Simulation summary

## BaRbAs3 [C2/m]
r2SCAN+rVV10 results
per-atom electron population of the occupied As(4p) states: 3.9
arsenic 4p band centre (filled states only, valence band top at zero): -2.78 eV

## IrBa2H5 [I4mm]
r2SCAN meta-GGA results
conduction-band effective mass parallel to the ab plane: 1.1 m_0
electron mass parallel to the c-axis: 0.96 m_0

## C7H4OCl2 [P21]
r2SCAN+rVV10 results
C44: 8.9 GPa
C55: 6.5 GPa
C66: 2.9 GPa
C15: 0.3 GPa
C25: -6.5 GPa
C35: -1.5 GPa

## VEuSrO2Br2 [I4mm]
r2SCAN+U results
per-atom electron population of the occupied Eu(5d) states: 1.0
europium 5d band centre (filled states only, valence band top at zero): -5.51 eV
per-atom electron population of the occupied Eu(4f) states: 7.0
europium 4f band centre (filled states only, valence band top at zero): -0.18 eV
per-atom electron population of the occupied V(3d) states: 3.5
vanadium 3d band centre (filled states only, valence band top at zero): -2.10 eV

## Ni2Ti3VP6O24 [P1]
r2SCAN+U results
C44: 60.2 GPa
C55: 57.9 GPa
C66: 58.6 GPa
C14: 7.4 GPa
C15: -4.8 GPa
C16: -1.3 GPa

## Sn2HfRa3O9 [P-3m1]
HSE06 hybrid DFT results
calculated smallest direct gap: 4.04 eV
calculated band-gap energy (incl. SOC): 3.85 eV
calculated spin-orbit-corrected direct band-gap energy: 3.85 eV

## Al5PtZr [P4/mmm]
r2SCAN meta-GGA results
per-atom electron population of the occupied Zr(4d) states: 3.5
DOS-weighted average of E − E_F over occupied Zr 4d states: -2.79 eV
per-atom electron population of the occupied Pt(5d) states: 9.0
DOS-weighted average of E − E_F over occupied Pt 5d states: -5.37 eV
per-atom electron population of the occupied Al(3p) states: 2.1
DOS-weighted average of E − E_F over occupied Al 3p states: -4.20 eV

## AgPd3Sc4 [P4/mmm]
r2SCAN meta-GGA results
real relative permittivity (n² − k²) at 633 nm: -4.6
ε_2 at 633 nm: 5.5

## AlAu2Sc [P6_3/mmc]
r2SCAN meta-GGA results
free-carrier plasma energy without interband screening: 4.05 eV
minimum unscreened ħω_p over polarizations: 3.25 eV
position of the lowest plasmon resonance: 12.10 eV
solar absorptance of an opaque sample: 46 %
visible light transmission (VLT) through a 10 nm film: 32 %
spectral width of the hyperbolic regime: 0.00 eV

## GaBa2Ge [Amm2]
r2SCAN meta-GGA results
mean Ba Bader volume: 32.5 Å³
mean Ga Bader volume: 34.1 Å³
mean Ge Bader volume: 38.0 Å³

## MnW5Ta6 [Immm]
r2SCAN meta-GGA results
Ta 5d PDOS at E_F (states/eV/Ta atom): 0.47
W 5d PDOS at E_F (states/eV/W atom): 0.54
Mn 3d PDOS at E_F (states/eV/Mn atom): 1.22

## Y3NiRh [P21/m]
r2SCAN meta-GGA results
product of resistivity and electron mean free path along the least favourable axis: 30.0 ×10⁻¹⁶ Ω m²

## PdLa2Se3 [Pnma]
r2SCAN+rVV10 results
formation energy relative to the convex hull: 46 meV per atom
cohesive energy (E_coh): 5.42 eV per atom
mass per unit volume: 6.94 g cm⁻³

## PdFeNb2 [P4/mmm]
r2SCAN meta-GGA results
mean Nb Bader volume: 14.7 Å³
mean Fe Bader volume: 13.7 Å³
mean Pd Bader volume: 18.6 Å³

## CuCeRb2F8 [P-1]
r2SCAN+U results
V/N: 16.4 Å³ per atom

## C7H4Ag3O5P [P21/c]
r2SCAN+rVV10 shifted to the HSE06 gap results
direct optical absorption onset E_onset at 1 μm⁻¹: 3.66 eV
calculated absorption onset relative to the band gap: 0.53 eV
direct optical absorption onset E_onset at 10 μm⁻¹: 4.08 eV
optical absorption coefficient for vertical transitions at a wavelength of 589 nm: 0.00 per μm
theoretical maximum power conversion efficiency of a 0.5 μm thick solar cell from direct absorption: 1.3 %

## CsTi3O19P5 [Cm]
r2SCAN shifted to the HSE06 gap results
refractive index n_c at 589 nm: 1.76
n(589 nm) for E ⊥ bc: 1.79
RI at 589 nm (along b): 1.81

## Ti2O3F [Pmn2_1]
r2SCAN+U results
per-atom electron population of the occupied Ti(3d) states: 2.0
DOS-weighted average of E − E_F over occupied Ti 3d states: -5.04 eV
per-atom electron population of the occupied O(2p) states: 4.9
DOS-weighted average of E − E_F over occupied O 2p states: -5.26 eV
per-atom electron population of the occupied F(2p) states: 5.6
DOS-weighted average of E − E_F over occupied F 2p states: -7.36 eV

## cubic Laves phase Co2Lu [Fd-3m]
r2SCAN meta-GGA results
V/N: 14.6 Å³ per atom
experimental value: volume 15.06 Å³/atom (diffraction)

## Cu7KS4 [P1]
HSE06 hybrid DFT results
calculated smallest direct gap: 1.46 eV
calculated band-gap energy (incl. SOC): 1.45 eV

## Cr5Al8 [R3m]
r2SCAN meta-GGA results
mean Cr Bader volume: 15.1 Å³
mean Al Bader volume: 14.8 Å³

## FePbLi4O6 [C2]
r2SCAN+U results
principal EFG component V_zz at the Pb site: -15.5 ×10²¹ V/m²
Pb quadrupolar asymmetry parameter η_Q: 0.63
principal EFG component V_zz at the Fe site: -0.52 ×10²¹ V/m²
Fe quadrupolar asymmetry parameter η_Q: 0.56

## ordered GaAs0.25P0.75 [P-43m]
r2SCAN meta-GGA results
electron effective mass for density of states calculations: 0.35 m_0
N_C (300 K): 5.1e+18 cm⁻³
energy difference between the first and second conduction bands: 0.30 eV
hole effective mass m_h*: 0.40 m_0
density of states effective mass of holes: 1.3 m_0
effective density of states in the valence band at room temperature: 3.9e+19 cm⁻³

## Cs4SeF2 [Cmcm]
r2SCAN + SOC results
spin-orbit-induced spin splitting in the valence band: 0.00 meV
valence-band spin-splitting coefficient α: 0.00 eV Å
SOC-induced conduction-band spin splitting: 0.00 meV
conduction band spin splitting parameter α_c: 0.00 eV Å

## Pd2Y4O [I4/mmm]
r2SCAN meta-GGA results
average net Bader charge per Y atom: 1.58 e
average net Bader charge per Pd atom: -2.39 e
average net Bader charge per O atom: -1.55 e

## Fe2BaCsBr8 [P1]
r2SCAN+U+rVV10 results
principal EFG component V_zz at the Cs site: -1.43 ×10²¹ V/m²
Cs quadrupolar asymmetry parameter η_Q: 0.78
magnitude of the Cs quadrupole coupling constant: 0.118 MHz
highest nuclear quadrupole resonance frequency of cesium: 0.024 MHz
principal EFG component V_zz at the Ba site: 4.89 ×10²¹ V/m²
Ba quadrupolar asymmetry parameter η_Q: 0.62

## C2H5AgN2O5 [P21/c]
r2SCAN+rVV10 results
formation energy relative to the convex hull: 376 meV per atom
cohesive energy (E_coh): 4.15 eV per atom
mass per unit volume: 3.00 g cm⁻³

## Sc2LiSbO6 [R3]
r2SCAN meta-GGA results
formation energy relative to the convex hull: 42 meV per atom
cohesive energy (E_coh): 5.74 eV per atom
mass per unit volume: 4.52 g cm⁻³
SOC-corrected formation energy: -2.810 eV per atom

## Hf6C4P [Cmcm]
r2SCAN meta-GGA results
product of resistivity and electron mean free path along the least favourable axis: 101 ×10⁻¹⁶ Ω m²

## FeIr5Al6 [Cmmm], 193Ir Mössbauer spectrum
r2SCAN meta-GGA results
average Mössbauer isomer shift (IS) referenced to iridium metal: -0.29 mm/s

## KNa2 [P63/mmc]
r2SCAN meta-GGA results
product of resistivity and electron mean free path along the least favourable axis: 25.1 ×10⁻¹⁶ Ω m²

## Nb2LaN4 [Cmcm]
r2SCAN meta-GGA results
free-carrier plasma energy without interband screening: 2.67 eV
minimum unscreened ħω_p over polarizations: 1.21 eV
position of the lowest plasmon resonance: 13.65 eV
interband threshold energy E_ib: 0.44 eV
solar absorptance of an opaque sample: 62 %
visible light transmission (VLT) through a 10 nm film: 39 %